rhombohedral ILiO6Sr2 in R-3 by r2SCAN+D4 => formation energy from the elements -2.11 eV per atom
CdPbTeO6 in P312, on the lattice of CdSnTeO6 by MACE-MPA-0 (machine-learned potential) (remark: without LO-TO splitting) => highest optical phonon frequency at Γ 653 cm^-1
monoclinic AgTe2Y in P2/m by LDA => formation energy from the elements -0.91 eV per atom
rhombohedral Ba2LaO6Sb in R-3 by DD-PBE0 => computed energy gap 6.55 eV
ZrPdGeSi in Pmn21 by PBEsol => computed energy gap 0.00 eV
Ga2AlBN4 in P-42m, +1.5% biaxial strain in the (001) plane by PET-OMAD-S (machine-learned potential) => energy difference ΔE with respect to the unstrained lattice 4.585 meV/atom, direction-averaged in-plane stress σ_ip (positive for tension) 5.005 GPa
tetragonal ordered PbS0.5Se0.5 in I4_1/amd, P = 2 GPa by WC (remark: without LO-TO splitting) => highest optical phonon frequency at Γ 202 cm^-1
2H-AlP, -1.6% (0001) biaxial strain by r²SCAN => lowest zone-centre optic mode frequency (negative when imaginary) 110.1 cm^-1, average κ_L at 300 K 102.8 W/(m K), κ_lat ⊥ c at 300 K 104.8 W/(m K), lattice thermal conductivity in the c direction at 300 K 98.65 W/(m K), directionally averaged lattice thermal conductivity at 300 K without isotope scattering 102.8 W/(m K) [experiment: unstrained AlP (F-43m): thermal conductivity 0.9 W/(cm K) (300 K); unstrained AlP (cubic, F-43m): thermal conductivity 92 W/(m K); unstrained AlP (zincblende, F-43m): thermal conductivity 0.9 W/(cm K)]
tetragonal AlO6Sr2Ta in I4/m, at the lattice parameters of Sr2AlBiO6 by HSE06 (remark: doubtful) => computed energy gap 5.13 eV
cubic InOSn3 in Pm-3m, +2% (001) biaxial strain by r²SCAN => lowest zone-centre optic mode frequency (negative when imaginary) -228.5 cm^-1
monoclinic GaIn2P3Y6 in C2/m, +0.5% (010) biaxial strain by PBEsol => V/N 24.8 A^3/atom
Ba3Pd3Zn3Ga2Si in Cm by PBEsol (remark: doubtful) => energy of mixing ΔE_mix (reference states: BaPdZnGa and BaPdZnSi, both in space group R3m) 3.573 meV/atom
orthorhombic B2CoMo2 in Immm, +1% (001) biaxial strain by PBEsol => DOS within ~0.2 eV of E_F 0.530 states/eV per atom, energy difference ΔE with respect to the unstrained lattice 4.071 meV/atom, direction-averaged in-plane stress σ_ip (positive for tension) 6.428 GPa
Zr2MoPd in P4/mmm by MS-PBEl => DOS within ~0.2 eV of E_F 0.645 states/eV per atom, avg. Fermi velocity v_F 3.884 10⁵ m/s
tetragonal Bi3In4Se in I-42m by r2SCAN+SOC => computed energy gap 0.00 eV
hexagonal MgO in P6_3mc by LDA+U => V/N 11.6 A^3/atom [experiment: MgO (Fm-3m): volume 9.34 Å³/atom (diffraction)]
tetragonal CaSn4 in I4/mmm by PBEsol (remark: doubtful: the cell is unstable against strain in DFT) => elastic stiffness c11 31.24 GPa, elastic stiffness c12 51.62 GPa, elastic stiffness c13 39.57 GPa, elastic stiffness c33 79.09 GPa, elastic stiffness c44 -6.70 GPa
tetragonal Co2PdPtSi2 in P4mm, under uniaxial strain of +0.75% in the [110] direction by PET-OMat-S (machine-learned potential) => V/N 12.9 A^3/atom
tetragonal Cs3H4KPt2 in P-4m2, at the lattice parameters of KRb3Pt2H4 by HSE06 => computed energy gap 2.48 eV
AuPbAs in P3m1 by HSE06 => B_0 61 GPa
rhombohedral AgGaS2 in R3m by PBEsol (remark: doubtful) => average high-frequency dielectric constant 9.890, isotropically averaged refractive index n(λ → ∞) 3.145 [experiment: AgGaS2 (I-42d): electronic permittivity 5.7 (optical reflectivity); AgGaS2 (chalcopyrite, I-42d): refractive index 2.4 (mid-infrared)]
tetragonal AgGa2Ge in P4/mmm by WC => DOS within ~0.2 eV of E_F 0.354 states/eV per atom
tetragonal AlMoSb in I4mm by LDA => DOS within ~0.2 eV of E_F 0.123 states/eV per atom
tetragonal OSSb in I4/mmm, +2% strain along the [110] axis, no transverse cell relaxation by HISS (remark: doubtful) => computed lowest direct bandgap 1.603 eV